First-principles data

With r²SCAN, we obtain for a neutral In vacancy in a sheet of GeIn2Te4 (28-atom cell) a density of states within about 0.4 eV of the Fermi energy of 0.365 states/eV per atom.

Calculations on Ge2SeSn2Te3 in Pm with HSE06@PBE (remark: doubtful: the step to a band edge, which was taken from another method's bands, may not hold here) yield a calculated energy band gap of 0.39 eV.

With SevenNet-0 (machine-learned potential), we obtain for D03 Fe3Ga an E_f of -0.15 eV atom⁻¹.

Calculations on the (100) surface of Sc3In2GaN6 in C2/m (4.8 Å film) with PBE yield an avg. NN distance rNN of 2.134 angstrom, a separation of the film's two opposite outermost atomic planes of 3.562 angstrom and a minimum distance between any two atoms of 2.066 angstrom.

With MACE-MPA-0 (machine-learned potential), we obtain for the (11-20) face of alpha-Zr in P63/mmc (4.8 Å slab) a surface energy σ of 1.57 J m⁻². Experimentally, Zr (α (hcp), P63/mmc) has a mean surface energy of 1.9 J/m².

With SevenNet-0 (machine-learned potential), we obtain for Ni4Pd in C2/m (remark: without LO-TO splitting) a highest-frequency Γ mode without LO–TO splitting of 265 cm⁻¹.

Calculations on an ultrathin sheet of Cl2N2SnZr in C2/m (1 ML) with PBE yield a calculated energy band gap of 1.40 eV.

With PBE+D3(BJ), we obtain for an ultrathin sheet of SSeW in P-3m1 (2 ML) an avg. NN distance rNN of 2.454 angstrom, a distance between the outermost atomic planes of 9.455 angstrom and a mean interlayer d-spacing of 6.132 angstrom.

Calculations on a (110) surface slab of GaN (thickness ~8 Å, Al replacing the outermost Ga atoms) with PBE yield an avg. NN distance rNN of 1.888 angstrom, a distance between the outermost atomic planes of 6.331 angstrom and a distance from a substituted site to the nearest host atom in the film of 1.809 angstrom.

With LDA, we obtain for B4C2La in P4/mmm a cell parameter a of 4.143 angstrom, a cell parameter along the c axis of 3.714 angstrom, a density ρ of 5.370 g/cm^3, an avg. NN distance rNN of 1.753 angstrom and an average bond length from La to its 24 closest atoms of 2.937 angstrom.

Calculations on the (110) surface of CoCu2 in C2/m (9.4 Å film) with PBEsol yield an avg. NN distance rNN of 2.387 angstrom, a separation of the film's two opposite outermost atomic planes of 8.456 angstrom and a minimum distance between any two atoms of 2.248 angstrom.

Calculations on the (110) face of C2HfTa in P4/mmm (4.5 Å slab) with PBEsol yield a density of states within about 0.2 eV of the Fermi energy of 0.275 states/eV per atom.

With PBEsol, we obtain for Au_{Rh} in Rh (1-in-27 replacement) a density of states within about 0.4 eV of the Fermi energy of 1.394 states/eV per atom.

Calculations on an ultrathin sheet of MoSe2 with PBE yield an ionisation energy of 5.32 eV.

With r2SCAN+D3(BJ), we obtain for BiSbS3 in Cm an E_f of -0.37 eV atom⁻¹.

With HSE06@PBE, we obtain for an ultrathin sheet of ordered GeS0.5Se0.5 in Pmc21 (1 ML) a calculated energy band gap of 2.00 eV. When bulk GeS0.5Se0.5 (alloy, Pnma) is measured, the band gap is 1.28 eV (optical absorption).

Calculations on CaMgSe2 in P4/mmm with PBE0@PBE yield a calculated energy band gap of 2.82 eV.

Calculations on an ultrathin sheet of MoO3-II in P21/m (2 ML) with vdW-DF-cx yield an ionisation energy of 8.28 eV. Measurements on MoO3 (Pnma) find an ionisation energy of 9.5 eV.

With PBE, we obtain for CoNiSi4 in P4/mmm a density of states within about 0.4 eV of the Fermi energy of 0.204 states/eV per atom.

Calculations on In_{Sn} in vacancy-ordered double perovskite Cl6Cs2Sn (1-in-4 replacement) with MACE-MPA-0 (machine-learned potential) yield a substitution energy E_sub of 0.38 eV.

With r²SCAN, we obtain for the (10-11) face of Ga3Ge2 in R-3m (7.9 Å slab) a density of states within about 0.2 eV of the Fermi energy of 0.383 states/eV per atom.

Calculations on the (110) surface of KNaAu2 in P4/mmm (5.3 Å film) with LDA (remark: doubtful: it includes the strain energy of another functional's geometry) yield a surface energy σ of 0.34 J m⁻².

With PET-MAD-S 1.6 (machine-learned potential), we obtain for AsClNaTi in R3m an elastic constant C44 of 17.03 GPa, a Poisson's ratio (Hill) of 0.273, a polycrystalline P-wave velocity of 4.323 km s⁻¹, a transverse acoustic velocity vT in polycrystalline form of 2.415 km s⁻¹ and an elastic Debye temperature θD of 291.7 K.

Calculations on SnSTe in P3m1 with r2SCAN+D3(BJ) yield a cell volume per atom of 27.4 Å3/atom.